rhombohedral RbN<sub>3</sub> (rubidium azide) in #166
functional: GW (G0W0@HSE06)
calculated lowest direct bandgap: 7.412 eV

hexagonal Xe (xenon) in #194
functional: HSE06+D3
calculated lowest direct bandgap: 7.383 eV
VRH shear modulus G: 0.88 GPa
isotropic Young's modulus in the Voigt–Reuss–Hill (VRH) scheme: 2.25 GPa
energy relative to the face-centred cubic (fcc) structure: 0.00 meV per atom
Poisson's ratio (Voigt–Reuss–Hill average): 0.280
measured: Xe (fcc, Fm-3m): band gap = 9.3 eV

monoclinic ordered Ba<sub>0.5</sub>Sr<sub>0.5</sub>AgAuSnSe<sub>4</sub> in #3, (001) in-plane biaxial strain of -1%
functional: hybrid DFT (HSE06)
calculated lowest direct bandgap: 1.311 eV
total energy per atom referenced to zero strain: 0.664 meV per atom
average in-plane normal stress (+ tensile, − compressive): -0.362 GPa

tetragonal ordered AgIn<sub>0.5</sub>Ga<sub>0.5</sub>Se<sub>2</sub> in #82
functional: hybrid DFT (HSE06)
calculated lowest direct bandgap: 2.246 eV
measured: AgIn0.5Ga0.5Se2 (alloy, I-42d): band gap = 1.4 eV (optical transmission edge)

C4H10F4PbS2 in P21/c
functional: HSE06+D3
calculated lowest direct bandgap: 3.880 eV

monoclinic Li<sub>4</sub>Si<sub>2</sub>S<sub>5</sub>O in #8
functional: RS-DDH+SOC
calculated lowest direct bandgap: 3.065 eV

monoclinic InLuGe<sub>2</sub>O<sub>7</sub> in #12, keeping the InScGe<sub>2</sub>O<sub>7</sub> lattice
functional: hybrid DFT (HSE06)
remark: doubtful: a control may not isolate what it is meant to, or may not be quite as described
calculated lowest direct bandgap: 4.927 eV

tetragonal HgCr<sub>2</sub>O<sub>4</sub> (mercury chromite) in #141, (100) in-plane biaxial strain of -3%
functional: HISS
calculated lowest direct bandgap: 3.840 eV
maximum local spin moment: 2.478 μ_B
measured: HgCr2O4 (Fd-3m): ordered moment = 1.74 μB (for Cr, assuming a single magnetic phase, at a low temperature, by neutron diffraction, on a polycrystal)